Computed values

PBE gives Pt₅Ta₄Si₃ (Pm, #6) a volumetric mass density of 15.61 g/cm³, an E_compound − E_competing phases of 73 meV per atom, an E_coh of 6.80 eV/atom and a density of states at the Fermi energy of 0.43 per eV per atom.
DD-r2SCANH gives AlCaBO₄ (Pnma, #62) a calculated energy gap of 8.8 eV.
r2SCAN+rVV10 predicts that MoO(PO4) (P4/n) has a largest site-resolved magnetic moment of 0.40 μ_B, a magnetisation μ0M of 0.00 T and an energetic preference for ferromagnetism over the lowest-lying alternative ordering of -1 meV per magnetic atom.
optB86b-vdW gives Ca2PdBr2 (P-3m1) an average volume per atom of 29 Å3/atom.
HSE06 predicts that Er₂Cs₃F₉ (R3m, #160) (remark: 4f levels left out) has a calculated minimum direct band gap of 8.98 eV.
r2SCAN+rVV10 predicts that HfCdKF₇ (Cmcm, #63) has a formation enthalpy of -3.5 eV/atom.
r2SCAN gives NaPO₃ (R32, #155) a formation enthalpy of -2.3 eV/atom. In experiments on NaPO3 (phase not stated), the formation enthalpy is -288.6 kcal/mol, or -2.503 eV/atom (298 K).
PBE gives VCu₂RbS₄ (Ama2, #40) a calculated minimum direct band gap of 1.21 eV. In experiments on it, the band gap is 1.45 eV (optical measurement).
r2SCAN predicts that Co₂Fe₂MgY (Imm2, #44) has a largest site-resolved magnetic moment of 2.72 μ_B, a magnetisation μ0M of 0.95 T, an unsigned degree of spin polarisation at EF of 50 % and an energetic preference for ferromagnetism over the lowest-lying alternative ordering of 123 meV per magnetic atom.
r2SCAN gives Fe3Ni (R-3m) an average volume per atom of 12 Å3/atom.
r2SCAN gives Cd₂Ni₂Zr₅Mg₃ (F-43m, #216) a volumetric mass density of 5.93 g/cm³, an E_compound − E_competing phases of 5 meV per atom, an E_coh of 3.97 eV/atom and a density of states at the Fermi energy of 0.64 per eV per atom.
r2SCAN+rVV10 predicts that TcLaKO₄ (P4/nmm, #129) has a largest site-resolved magnetic moment of 1.29 μ_B, a magnetisation μ0M of 0.00 T and an energetic preference for ferromagnetism over the lowest-lying alternative ordering of -127 meV per magnetic atom.